Computed values

PBEsol gives Na$_2$BeSnP$_2$ [P3m1, #156] a mean atomic volume of 21 Å^3/atom.

WC gives Tl$_2$PdF$_3$Cl [Amm2, #38] a mean atomic volume of 21 Å^3/atom.

PBEsol predicts that SnSi$_6$C$_3$Ge$_4$ [Cm, #8] has a mean atomic volume of 16 Å^3/atom.

Measurements on HfPo (P63/mmc) find a volume of 23.95 Å³/atom (diffraction). r2SCAN+SOC gives HfPo [F$\bar{4}$3m, #216] a mean atomic volume of 36 Å^3/atom.

BLYP gives NaBiSn$_2$O$_6$ [Cmm2, #35] a mean atomic volume of 14 Å^3/atom.

PBEsol gives Zr5Se4 [I4/m] a mean atomic volume of 21 Å^3/atom.

WC gives LiBC$_4$N$_4$ [P$\bar{4}$3m, #215] a mean atomic volume of 17 Å^3/atom.

BEEF-vdW predicts that CuTl$_5$ [P4/mmm, #123] has a mean atomic volume of 29 Å^3/atom.

Experiment gives unstrained TaB (Cmcm) a volume of 11.21 Å³/atom (diffraction). PBEsol predicts that TaB [Cmcm] (+1% biaxial strain in the (001) plane) has a mean atomic volume of 11 Å^3/atom.

r2SCAN gives NaCuCdS$_2$ [P3m1, #156] (4.5 GPa) a mean atomic volume of 19 Å^3/atom.

SevenNet-l3i5 (machine-learned potential) predicts that Y$_4$Zn$_3$In [R$\bar{3}$m, #166] ((11$\bar{2}$0)-plane biaxial strain: +2%) has a mean atomic volume of 25 Å^3/atom.

r2SCAN+D3(BJ) gives ZrTeS$_2$ [Pm, #6] a mean atomic volume of 24 Å^3/atom.

PET-OMat-S (machine-learned potential) gives Mo5Mn3 [P4/mmm] a mean atomic volume of 14 Å^3/atom.

r2SCAN gives CsSbH [C2/m, #12] a mean atomic volume of 35 Å^3/atom.

r2SCAN gives Tl$_2$RbAsF$_6$ [Fm$\bar{3}$m, #225] a mean atomic volume of 20 Å^3/atom.

PET-MAD-S 1.6 (machine-learned potential) predicts that Au$_2$CuIn$_4$ [C2/m, #12] (1 GPa) has a mean atomic volume of 21 Å^3/atom.

Measurements on unstrained LuTaO4 (P2/c) find a volume of 11.92 Å³/atom (diffraction). PET-MAD-S 1.6+D3(BJ) (machine-learned potential) gives M'-type LuTaO$_4$ ((010)-plane biaxial strain: -1.5%) a mean atomic volume of 11 Å^3/atom.

HSE06 gives SrZnTi$_2$N$_4$ [P4mm, #99] a mean atomic volume of 13 Å^3/atom.

optB88-vdW predicts that Na2Sc2SbCl5 [I4/mmm] (at 1 GPa) has a mean atomic volume of 24 Å^3/atom.

r2SCAN+SOC predicts that Ta2Si [I4/mcm] (+0.8% uniaxial strain along [110]) has a mean atomic volume of 16 Å^3/atom.

r2SCAN predicts that Ba5TaSb3O15 [P3m1] has a mean atomic volume of 14 Å^3/atom.

PBEsol gives Sn3Ge6C [R3m] a mean atomic volume of 24 Å^3/atom.

PBEsol predicts that IrNiSi [P4/nmm, #129] (3 GPa) has a mean atomic volume of 12 Å^3/atom.

PBEsol gives Ca$_4$BiS$_2$Cl [I4/mmm, #139] a mean atomic volume of 26 Å^3/atom.

SevenNet-l3i5+D3(BJ) (machine-learned potential) gives K$_2$Ge$_2$H$_4$ICl [Pm, #6] (remark: doubtful: it relaxed to a cell whose proportions differ from the given one's by over 8%) a mean atomic volume of 23 Å^3/atom.

r2SCAN gives Cu$_2$TiSe$_2$Te [Imm2, #44] a mean atomic volume of 23 Å^3/atom.

MS0 gives RaO [P6$_3$/mmc, #194] a mean atomic volume of 22 Å^3/atom.

PBEsol predicts that Ag$_6$AsPS$_6$ [R3, #146] (1 GPa) has a mean atomic volume of 20 Å^3/atom.

PET-OMat-S (machine-learned potential) predicts that Hf$_2$PdNiSi$_4$ [Pm, #6] has a mean atomic volume of 16 Å^3/atom.

In the lab, HgSe (F-43m) at ambient pressure shows a volume of 28.15 Å³/atom (diffraction). PET-MAD-S 1.6+D3(BJ) (machine-learned potential) gives cinnabar-type HgSe (0.5 GPa) a mean atomic volume of 26 Å^3/atom.

PET-OMat-S (machine-learned potential) predicts that Sn$_5$Si$_4$C$_3$ [Pm, #6] has a mean atomic volume of 21 Å^3/atom.

MACE-MPA-0 (machine-learned potential) predicts that CrRh2Ni9 [P4/mmm] has a mean atomic volume of 12 Å^3/atom.